formula	symmetry	theory	lattice parameter a [Å]	c lattice constant [Å]	crystal density [g/cm^3]	average nearest-neighbor distance [Å]	shortest center-to-vertex distance in the Ir coordination polyhedron [Å]	maximum distance from Ir to its first-shell neighbors [Å]	measured
Ba2IrO4	I4/mmm, no. 139	LDA	3.946	13.06	8.669	2.168	1.973	2.031	a = 4.03, c = 13.333 Å (K2NiF4-type layered perovskite, tetragonal)